Simulation summary

Compound & Space group & System & Theory & Remark & Result & observed \\
\hline
ordered Sc0.5Ga0.25Al0.25N & P2/m & - & PET-OMat-S (machine-learned potential) & - & V/N 10.3 Å³/atom & - \\
MgCd3Hg2S6 & P3m1 & +1.6% uniaxial strain along [11-20] & HSE & - & lowest zone-center optical phonon frequency (negative if imaginary) 23.60 cm^-1 & - \\
La2PtPdP2 & P-6m2 & - & HSE & without LO-TO splitting & maximum zone-center phonon frequency (no LO-TO splitting) 279 cm^-1 & - \\
Mo3WN4 & P-6m2 & +1.6% uniaxial strain along [11-20] & r²SCAN & - & D(E) averaged from about 0.2 eV below to about 0.2 eV above EF 0.518 states/eV per atom; strain energy Es 4.262 meV/atom; uniaxial stress (tension positive) 8.221 GPa & - \\
SrCo2Ge2 & I4/mmm & - & r²SCAN & without LO-TO splitting & maximum zone-center phonon frequency (no LO-TO splitting) 299 cm^-1 & - \\
gamma-GaSe & R3m & - & HSE06+D3 & - & V/N 25.0 Å³/atom & GaSe (P63/mmc): volume 24.13 Å³/atom (diffraction) \\
TiTaWRh & F-43m & - & r²SCAN & - & dimensionless electron–phonon coupling λel-ph 0.151; electronic mean free path ℓ at 300 K 18.70 nm & - \\
NTe2O & P-1 & - & r²SCAN+D3(BJ) & - & mass per unit volume 5.905 g/cm³; mean distance to the closest neighbouring atom 2.012 Å; unit-cell parameter a 3.289 Å; lattice constant b 9.564 Å; cell length c 10.82 Å; avg. 1NN shell distance (Te site) 2.040 Å & - \\